compound; symmetry; case; theory; remark; result; experiment
Al₃PSb₂; P3m1; -; LC-ωPBE; -; calculated bandgap energy 5.4 eV; -
BaCuGe₃; I4mm; -; rev-vdW-DF2; -; ΔE_f -0.4 eV atom⁻¹; -
AlCoMoRh₅; Pmmm; -; DFT-PBEsol; without LO-TO splitting; ω_max(Γ) 298 cm^-1; -
ScNiSn; F-43m; -; DFT-r2SCAN; -; volume per atom 19 Å³/atom; ScNiSn (Pnma): volume 18.03 Å³/atom (diffraction)
AlInGa2As3Sb; Amm2; -; DFT (LDA); -; volume per atom 25 Å³/atom; -
Al₂O₄Sr; Ama2; -; DFT-r2SCAN; -; "mean electronic dielectric constant ε_∞ 2.753; orientationally averaged refractive index in the long-wavelength limit 1.659"; Al2O4Sr (P21): refractive index 1.663 (at 589 nm, greatest principal value)
Al₃Co₄Fe; P4/mmm; -; DFT-PBEsol; -; net magnetic moment μ 0.6 μB per atom; -
VSiW; I4mm; -; DFT-HSE06; -; "C13 191.7 GPa; C33 431.3 GPa; C44 92.49 GPa; VRH Poisson's ratio 0.319; polycrystalline P-wave velocity 5.989 km s⁻¹; shear sound speed (polycrystalline) 3.090 km s⁻¹"; -
ordered W₀.₅Mo₀.₅S₂; P6̄m2; uniaxial [112̄0] strain of -2%; PET-OMAD-S+D3(BJ) (machine-learned potential); without LO-TO splitting; ω_max(Γ) 475 cm^-1; -
CrNi₈V; P4/m; +2.4% (001) biaxial strain, out-of-plane dimension fixed; SevenNet-0 (machine-learned potential); without LO-TO splitting; ω_max(Γ) 262 cm^-1; -
ordered AgGaS₁.₅Te₀.₅; C2; -; MACE-MPA-0 (machine-learned potential); -; bulk modulus 47 GPa; -
CN₂Ti₄; I4̄m2; -; DFT-PBEsol; without LO-TO splitting; ω_max(Γ) 676 cm^-1; -